At the PET-OMAD-S (machine-learned potential) level, In4AlSb2P3 in Cm shows a longitudinal wave velocity of the polycrystalline aggregate of 4.255 km s⁻¹, a polycrystalline shear wave velocity of 2.275 km s⁻¹ and a Debye temperature from elastic wave velocities of 250.4 K.

At the r2SCAN-L level, CaIn2As2 in R-3m shows a V/N of 26.9 Å3/atom.

At the SG4 level, In4BAs3Sb2 in R3m, no. 160 shows a heat of formation of 0.21 eV atom⁻¹.

According to hybrid DFT (HSE06), BaYPd2Al4 in Amm2 has a density of states within about 0.2 eV of the Fermi energy of 0.425 states/eV per atom, a Hill-averaged shear modulus G_H of 30.32 GPa, a modulus of elasticity (Hill average) of 78.64 GPa, a VRH Poisson's ratio of 0.297, a longitudinal wave velocity of the polycrystalline aggregate of 4.462 km s⁻¹ and a polycrystalline shear wave velocity of 2.397 km s⁻¹.

According to DFT (r2SCAN), CaPdAl6 in P4/mmm, no. 123 (-1.6% (001) biaxial strain) has an a-axis lattice constant of 4.167 Å, a c lattice constant of 8.755 Å, a ρ of 3.368 g/cm^3, a mean nearest-neighbour (NN) spacing of 2.634 Å, a shortest center-to-vertex distance in the Pd coordination polyhedron of 2.550 Å and a distance from Pd to its farthest first-shell neighbor of 2.550 Å.

According to DFT-PBEsol, CuInSe2 in I-42m has a static dielectric constant of 11.8. As measured, CuInSe2 (I-42d) has a static permittivity of 11.3 (single crystal, derived from free-exciton lines with the hydrogenic model).

According to hybrid DFT (HSE06), InSb in Cmcm (+3.6% biaxial strain in the (010) plane) has a calculated energy gap of 0.00 eV. In the lab, unstrained InSb (sphalerite, F-43m) shows a band gap of 0.17 eV (300 K, direct).

At the DFT (r2SCAN) level, HfZr4Cu in P4/mmm, no. 123 (same cell size and shape as HfZr4Ag) shows a lowest zone-center optical phonon frequency (negative if imaginary) of 61.19 cm⁻¹.

At the PBEsol+D3(BJ)+U level, SrZn2GaSi in I4mm shows a calculated energy gap of 0.00 eV.

At the MACE-MPA-0 (machine-learned potential) level, Mg3Zr4Al in P4/mmm, no. 123 (remark: without LO-TO splitting) shows an ω_max(Γ) of 288 cm⁻¹.

At the PET-OMat-S+D3(BJ) (machine-learned potential) level, RbCuTe in P63/mmc, no. 194 shows a heat of formation of -0.51 eV atom⁻¹.

According to DFT-PBEsol, InGaAl3Sb5 in Imm2, no. 44 (remark: without LO-TO splitting) has an ω_max(Γ) of 327 cm⁻¹.

At the DFT (r2SCAN) level, AlB2N3 in Imm2, no. 44 (under an applied pressure of 4 GPa) (remark: without LO-TO splitting) shows an ω_max(Γ) of 969 cm⁻¹.

According to DFT (r2SCAN), Y2Sc6O in Fm-3m, no. 225 has a V/N of 23.7 Å3/atom.

At the DFT (r2SCAN) level, MgCdHgSnO4 in Cm, no. 8 shows a heat of formation of -1.38 eV atom⁻¹.

According to DFT (r2SCAN), AcAg2BSeS3 in P1 has a heat of formation of -0.99 eV atom⁻¹.

At the AM05 level, CaMgRh2N2 in Fmmm, no. 69 shows a density of states within about 0.4 eV of the Fermi energy of 0.402 states/eV per atom and a ΔH_mix relative to CaRhN (P42/mmc) and MgRhN (P42/mmc) of 11.50 meV per atom.

At the HISS level, CuAl2-type AgIn2 shows a calculated energy gap of 0.00 eV. Measurements on AgIn2 (I4/mcm) find a band gap of 0 eV (C16, a metal, no gap).

According to DFT-PBEsol, Hf2InN in R3m has a C13 of 103.6 GPa, a C33 of 254.6 GPa, a C44 of 94.53 GPa, a direction-averaged ω_p of 3.903 eV, a bare in-plane plasma frequency ω_p,ab of 4.285 eV and an intraband plasma frequency ω_p (E ∥ c) of 2.995 eV.

According to DFT (r2SCAN), LaY2LuO6 in P3m1, no. 156 (-1.5% (0001) biaxial strain) (remark: without LO-TO splitting) has an ω_max(Γ) of 550 cm⁻¹.

According to DFT-PBEsol, Pt2Rh3Au4 in Fmm2 (remark: doubtful) has a density of states within about 0.4 eV of the Fermi energy of 1.309 states/eV per atom.

According to hybrid DFT (HSE06), LuBiV2O8 in I-4m2, no. 119 has a calculated energy gap of 3.90 eV.

At the DFT (r2SCAN) level, Sc6In2GaS3 in C2/m, no. 12 shows a density of states within about 0.4 eV of the Fermi energy of 0.456 states/eV per atom, a highest zone-center phonon frequency of the computed cell of 361.1 cm⁻¹ and a ΔH_mix relative to Sc2InS (R-3m) and Sc2GaS (R-3m) of 19.63 meV per atom.

According to r2SCAN50, In2TlAl2Sb5 in Imm2, no. 44 has a calculated energy gap of 2.23 eV.